{"compound": "CsMn2P2", "space_group": "I4/mmm", "system": "-2.25% biaxial strain in the (110) plane", "lab value": "unstrained CsMn2P2 (I4/mmm): a = 4.095, c = 14.204 Å (298 K, X-ray powder diffraction)", "method": "DFT-PBE", "cell parameter a [Å]": 3.788, "c [Å]": 14.46, "ρ_calc [g/cc]": 4.879, "average nearest-neighbour interatomic distance [Å]": 2.522, "min. Mn–1NN distance [Å]": 2.265, "longest Mn bond length in the first coordination shell [Å]": 2.265}
{"compound": "rhombohedral Al1 O3 V1", "space_group": "R32, no. 155", "method": "DFT-PBEsol", "cell parameter a [Å]": 4.919, "c [Å]": 13.20, "ρ_calc [g/cc]": 4.538, "average nearest-neighbour interatomic distance [Å]": 1.915}
{"compound": "monoclinic Ag1 Al1", "space_group": "Pm, no. 6", "method": "DFT-r2SCAN", "cell parameter a [Å]": 5.597, "b-axis length [Å]": 2.936, "c [Å]": 8.002, "ρ_calc [g/cc]": 6.816, "average nearest-neighbour interatomic distance [Å]": 2.755, "∠(a, c) of the conventional cell [degrees]": 91.55}
{"compound": "monoclinic ordered CdS₀.₂₅Se₀.₅Te₀.₂₅", "space_group": "Cm, no. 8", "system": "-2% uniaxial strain parallel to [010]", "method": "DFT-PBE", "cell parameter a [Å]": 14.61, "b-axis length [Å]": 4.313, "c [Å]": 7.681, "ρ_calc [g/cc]": 5.340, "average nearest-neighbour interatomic distance [Å]": 2.640, "min. Se–1NN distance [Å]": 2.672}
{"compound": "monoclinic ordered ScTa₀.₅Nb₀.₅O₄", "space_group": "P2, no. 3", "method": "DFT-r2SCAN", "cell parameter a [Å]": 4.821, "b-axis length [Å]": 5.700, "c [Å]": 5.114, "ρ_calc [g/cc]": 5.812, "average nearest-neighbour interatomic distance [Å]": 1.951, "∠(a, c) of the conventional cell [degrees]": 91.28}
{"compound": "monoclinic In1 Nb1 O4", "space_group": "P2₁/c, no. 14", "method": "DFT-PBE", "cell parameter a [Å]": 5.298, "b-axis length [Å]": 5.064, "c [Å]": 5.252, "ρ_calc [g/cc]": 6.447, "average nearest-neighbour interatomic distance [Å]": 2.011, "∠(a, c) of the conventional cell [degrees]": 96.63}
{"compound": "trigonal Mo2 N4 W1 Zr1", "space_group": "P-3m1, no. 164", "system": "under biaxial strain of -1% in the (11-20) plane", "method": "DFT-PBE", "cell parameter a [Å]": 2.889, "c [Å]": 11.49, "ρ_calc [g/cc]": 10.36, "average nearest-neighbour interatomic distance [Å]": 2.176, "min. N–1NN distance [Å]": 2.151, "longest N bond length in the first coordination shell [Å]": 2.294}
{"compound": "monoclinic ordered Cd₀.₇₅Hg₀.₂₅S₀.₂₅Te₀.₇₅", "space_group": "Pm, no. 6", "system": "under biaxial strain of -0.5% in the (100) plane", "method": "DFT-PBEsol", "cell parameter a [Å]": 7.350, "b-axis length [Å]": 4.444, "c [Å]": 7.690, "ρ_calc [g/cc]": 6.298, "average nearest-neighbour interatomic distance [Å]": 2.658, "min. S–1NN distance [Å]": 2.517}
{"compound": "monoclinic ordered Ge₀.₂₅Si₀.₇₅O₂", "space_group": "C2, no. 5", "method": "DFT-PBE", "cell parameter a [Å]": 7.206, "b-axis length [Å]": 7.203, "c [Å]": 7.106, "ρ_calc [g/cc]": 2.565, "average nearest-neighbour interatomic distance [Å]": 1.639, "∠(a, c) of the conventional cell [degrees]": 90.29}
{"compound": "orthorhombic La1 N2 O1 Ta1", "space_group": "Fmmm, no. 69", "system": "-2% uniaxial strain parallel to [010]", "method": "DFT-r2SCAN", "cell parameter a [Å]": 7.950, "b-axis length [Å]": 7.871, "c [Å]": 8.316, "ρ_calc [g/cc]": 9.288, "average nearest-neighbour interatomic distance [Å]": 2.142, "min. Ta–1NN distance [Å]": 2.034}
{"compound": "tetragonal ordered Mg₀.₂Cd₀.₈Se", "space_group": "I-4m2, no. 119", "system": "+2% uniaxial strain parallel to [110]", "method": "DFT-PBEsol", "cell parameter a [Å]": 4.320, "c [Å]": 29.90, "ρ_calc [g/cc]": 5.174, "average nearest-neighbour interatomic distance [Å]": 2.620, "min. Cd–1NN distance [Å]": 2.639, "longest Cd bond length in the first coordination shell [Å]": 2.642}
{"compound": "Sc4InB2N7", "space_group": "Cm", "system": "-0.5% biaxial strain in the (001) plane", "method": "DFT-PBE", "cell parameter a [Å]": 13.39, "b-axis length [Å]": 3.002, "c [Å]": 8.411, "ρ_calc [g/cc]": 4.174, "average nearest-neighbour interatomic distance [Å]": 1.867, "min. B–1NN distance [Å]": 1.380}